Computed values

Calculations on ilmenite-type ZnSnO3 (R-3) (+1% biaxial strain in the (10-10) plane) with PBEsol yield a calculated bandgap of 1.34 eV. In the lab, unstrained ZnSnO3 (R-3) shows an optical gap of 3.7 eV (at an unstated temperature, by optical absorption).
With LDA (VWN), we obtain for a free-standing 2D crystal of FeCoTe₂ (under an in-plane biaxial strain of +1.5%) (remark: doubtful) a calculated bandgap of 0.00 eV.
With PBE0, we obtain for Ge₈S₃Se₂Te₃ (C2/m, monoclinic) a calculated bandgap of 0.93 eV.
With RPBE, we obtain for CuAu-ordered InGaP₂ (biaxial ε∥ = -1.5%, (001) plane) a calculated bandgap of 0.96 eV. Experimentally, unstrained Ga0.5In0.5P (alloy, F-43m) has a band gap of 1.9 eV (298 K, direct, random alloy (disordered Ga/In)).
With HSE06, we obtain for H₄MnO₂BrCl (Cm, monoclinic) (ε_[010] = +1.5%, uniaxial) a calculated bandgap of 4.59 eV.
With HSEsol, we obtain for La₂FeScO₆ (P4/mmm, tetragonal) (lattice fixed to that of La₂FeAlO₆) a calculated bandgap of 0.00 eV.
Calculations on a sheet of HfS2 (+3% biaxial strain in its plane) with HSE06@PBE yield a calculated bandgap of 2.64 eV.
With PBE, we obtain for Ta₂Nb₂C₂TeS (Pmm2, orthorhombic) (ε_[010] = +3%, uniaxial) a calculated bandgap of 0.00 eV.
Calculations on KO3Br (R3m) (-1% biaxial strain in the (0001) plane) with HSE06@PBE yield a calculated bandgap of 5.24 eV.
Calculations on SrGa₂P₂ (P6₃/mmc, hexagonal) with HSE06@PBE yield a calculated bandgap of 0.76 eV.
With GLLB-SC, we obtain for HfZrCl₈ (P2, monoclinic) a calculated bandgap of 6.06 eV.
Calculations on InVO₃ (R3c, rhombohedral) (ε_[0001] = -3.6%, uniaxial) with LAK yield a calculated bandgap of 0.00 eV.
With RPBE, we obtain for WMo₇N₈ (P3m1, trigonal) a calculated bandgap of 0.00 eV.
Calculations on a free-standing 2D crystal of InGaTe₂ with PBE yield a calculated bandgap of 1.44 eV.
Calculations on Cd₇ZnSe₈ (P3m1, trigonal) with LDA yield a calculated bandgap of 0.35 eV.
With PBE, we obtain for Pb2MgWO6 (Fm-3m) a calculated bandgap of 2.41 eV.
Calculations on AlBN₂ (P-4m2, tetragonal) (biaxial ε∥ = -1%, (110) plane) with RPBE+D3 yield a calculated bandgap of 3.04 eV.
With PBE0, we obtain for zinc metatitanate (R-3c, rhombohedral) a calculated bandgap of 4.78 eV. Measurements on ZnTiO3 (R-3) find a band gap of 3.06 eV.
With PBE, we obtain for parascandolaite (potassium magnesium trifluoride) (biaxial ε∥ = +3.6%, (001) plane) a calculated bandgap of 6.61 eV.
With PBE, we obtain for cubic lead hafnate a calculated bandgap of 2.40 eV. Experiment gives PbHfO3 (perovskite, Pbam) a band gap of 3.4 eV (optical measurement).
With GLLB-SC, we obtain for CsSnClIBr (P4/mmm, tetragonal) (ε_[100] = -1.2%, uniaxial) a calculated bandgap of 0.61 eV.
Calculations on germanium(IV) sulfide (P6₂22, hexagonal) with HSE06@PBE yield a calculated bandgap of 1.96 eV. In the lab, GeS2 (amorphous) shows an optical gap of 3.07 eV.
With HSE03, we obtain for a free-standing 2D crystal of WSSe a calculated bandgap of 2.20 eV.
With r2SCAN+rVV10, we obtain for Sb₅As₃ (R3m, rhombohedral) a calculated bandgap of 0.00 eV.
Calculations on Hf₂ZrTiO₈ (P-4m2, tetragonal) with SCAN yield a calculated bandgap of 2.74 eV.
Calculations on WMoS₃Se (P3m1, trigonal) (biaxial ε∥ = +1.2%, (0001) plane) with HSE06@PBE yield a calculated bandgap of 1.32 eV.
Calculations on a free-standing 2D crystal of arsenic(III) telluride with GLLB-SC yield a calculated bandgap of 0.92 eV.
Calculations on CoAuCu₂Sn₄ (P2/m, monoclinic) (-3% biaxial strain in (001), no Poisson relaxation) with LDA yield a calculated bandgap of 0.00 eV.
Calculations on a sheet of MgSn5O6 with HSE06@PBE yield a calculated bandgap of 3.59 eV.
Calculations on Sn2BiTaO6 (R-3) with GW (G0W0@PBE) yield a calculated bandgap of 2.52 eV.
Calculations on TaNb₂VO₁₀ (Pm, monoclinic) with PBEsol yield a calculated bandgap of 1.43 eV.
With HSE06, we obtain for InGaSe₂ (P-6m2, hexagonal) a calculated bandgap of 1.28 eV.